First-principles data

Task: estimate the LDA result for PdTeSe (space group #14) (-0.8% uniaxial strain along [010]).
Answer: mean density of states in a window of roughly ±0.4 eV centred on E_F 0.497 states/eV per atom

Task: estimate the rVV10 result for ScGe2BiSe5 (space group #156).
Answer: elastic tensor component C33 39.42 GPa, elastic tensor component C44 18.04 GPa and Poisson's ratio (Voigt–Reuss–Hill average) 0.283

Task: estimate the r2SCAN result for Y3InN (space group Pm-3m) (+0.75% biaxial strain in the (001) plane) (remark: without LO-TO splitting).
Answer: highest optical phonon frequency at Γ 411 cm⁻¹

Q: What does PBEsol+D3(BJ) give for ordered In0.5Al0.5Bi (space group #122)?
A: The calculated energy band gap is 0.00 eV.

Experiment gives Mg0.5Zn0.5O (alloy, P63mc) a band gap of 4.5 eV (film).
Task: estimate the TASK result for ordered Mg0.5Zn0.5O (space group #187) (+0.8% uniaxial strain along [1-100]).
Answer: calculated smallest direct gap 3.554 eV

Q: What does r2SCAN give for KRb3BeP2 (space group R3m)?
A: The volume per atom is 35.2 Å^3/atom.

Q: What does N12 give for RhAsSe (space group #29)?
A: The calculated smallest direct gap is 1.317 eV.

Q: What does r²SCAN+D3(BJ) give for 1T-HfSe2 (space group P-3m1) (+1% uniaxial strain along [0001])?
A: The E_strained − E_unstrained is 0.204 meV per atom and the σ_uniaxial (tensile > 0) is 0.338 GPa.

Measurements on SnS (Pnma) at ambient pressure find a volume of 24.19 Å³/atom (diffraction).
Task: estimate the r2SCAN result for herzenbergite (stannous sulfide) (at 4.5 GPa).
Answer: volume per atom 22.7 Å^3/atom

Q: What does PBEsol give for CuPt3 (space group #123) (on the lattice of Au3Cu)?
A: The calculated energy band gap is 0.00 eV.

Task: estimate the r2SCAN result for LuCsSTe (space group #160).
Answer: lowest Γ-point phonon frequency excluding acoustic modes (imaginary reported as negative) 51.55 cm⁻¹, mean electronic dielectric constant ε_∞ 5.526, polarization-averaged long-wavelength refractive index 2.351 and optical anisotropy Δn (n_e − n_o) -0.255

Task: estimate the HISS result for PtSBr2 (space group #11) (+2% biaxial strain in the (100) plane, other dimensions held).
Answer: calculated energy band gap 2.54 eV

Task: estimate the r2SCAN result for ordered Si2.5Ge0.5C2 (space group #119) (remark: without LO-TO splitting).
Answer: highest optical phonon frequency at Γ 831 cm⁻¹

Task: estimate the PBEsol result for plumbic oxide (PbO2) (space group #62).
Answer: mean density of states in a window of roughly ±0.4 eV centred on E_F 0.578 states/eV per atom

Q: What does r2SCAN give for Sn2PdAg (space group #123)?
A: The mean density of states in a window of roughly ±0.2 eV centred on E_F is 0.376 states/eV per atom and the mean carrier speed at the Fermi energy is 8.146 10⁵ m/s.

Q: What does LDA give for Sn4TiS4Se6 (space group P3m1) (+0.75% biaxial strain in the (0001) plane)?
A: The E_strained − E_unstrained is 1.024 meV per atom and the mean in-plane stress (negative in compression) is 0.936 GPa.

In experiments on MnTe (P63/mmc), the ordered moment is 4.62 μB (for Mn, at 2 K, by neutron diffraction, on a single crystal).
Q: What does PBEsol+SOC give for manganese monotelluride (MnTe) (space group #194) (remark: not the ground state)?
A: The mean density of states in a window of roughly ±0.4 eV centred on E_F is 1.017 states/eV per atom, the largest local spin magnetic moment μ_spin is 3.448 Bohr magnetons and the maximum absolute site-resolved orbital moment m_orb is 0.051 Bohr magnetons.

Q: What does HSE06 give for Ga5InSb6 (space group #156) (-1% biaxial strain in the (10-10) plane)?
A: The calculated smallest direct gap is 0.365 eV.

Experimentally, unstrained ZnSe (F-43m) has a thermal conductivity of 0.19 W/(cm K) (300 K, lattice part).
Q: What does PBEsol give for zinc monoselenide (ZnSe) (+2% biaxial strain in the (110) plane)?
A: The lowest Γ-point phonon frequency excluding acoustic modes (imaginary reported as negative) is 195.9 cm⁻¹, the average κ_L at room temperature is 16.25 W m⁻¹ K⁻¹ and the κ_l,avg (300 K, no isotope scattering) is 17.11 W m⁻¹ K⁻¹.

Q: What does r2SCAN give for GaSrSb (space group #156)?
A: The volume per atom is 29.6 Å^3/atom.

Task: estimate the PBEsol result for BiZn3Ca3P2H3 (space group #146).
Answer: CBM effective mass 0.45 mₑ

Q: What does PET-OMat-S (machine-learned potential) give for NbFeF6 (space group #225) (remark: without LO-TO splitting)?
A: The highest optical phonon frequency at Γ is 623 cm⁻¹.

Task: estimate the MN12-L result for CrB-type vanadium monoboride (-1.6% uniaxial strain along [010]).
Answer: mean density of states in a window of roughly ±0.2 eV centred on E_F 0.270 states/eV per atom and mean carrier speed at the Fermi energy 4.078 10⁵ m/s

Task: estimate the HSE06 result for AuFe4Zr (space group #216) (-1% biaxial strain in the (001) plane).
Answer: volume per atom 14.6 Å^3/atom

In the lab, LiI (NaCl structure, Fm-3m) shows a band gap of 6.1 eV.
Task: estimate the rSCAN result for zinc-blende lithium iodide.
Answer: calculated energy band gap 4.94 eV

Task: estimate the PBEsol result for PtCd2BaSi (space group #107).
Answer: volume per atom 22.9 Å^3/atom

Task: estimate the PBEsol result for ordered Sn0.2Si0.4Ge0.4 (space group #8).
Answer: volume per atom 23.6 Å^3/atom

Task: estimate the PBEsol result for CuAu2Fe (space group #123).
Answer: elastic tensor component C12 153.5 GPa, elastic tensor component C13 162.7 GPa, elastic tensor component C33 190.7 GPa, elastic tensor component C44 85.53 GPa, largest local spin magnetic moment μ_spin 2.898 Bohr magnetons and Poisson's ratio (Voigt–Reuss–Hill average) 0.387

Q: What does r2SCAN give for GeSi2 (space group #164)?
A: The cell parameter a is 3.895 angstrom, the lattice parameter c is 9.535 angstrom, the density is 3.414 g/cm^3, the mean NN distance is 2.369 angstrom, the shortest center-to-vertex distance in the Si coordination polyhedron is 2.343 angstrom and the maximum distance from Si to its first-shell neighbors is 2.406 angstrom.

Q: What does PET-OMAD-S (machine-learned potential) give for InTeS (space group #63) (at 1.5 GPa)?
A: The lowest Γ-point phonon frequency excluding acoustic modes (imaginary reported as negative) is 41.82 cm⁻¹.

Task: estimate the r2SCAN result for LiOsF6 (space group R-3).
Answer: ΔH_f -2.37 eV per atom

Task: estimate the PBEsol result for Ca2CdO3 (space group P-3m1).
Answer: volume per atom 13.3 Å^3/atom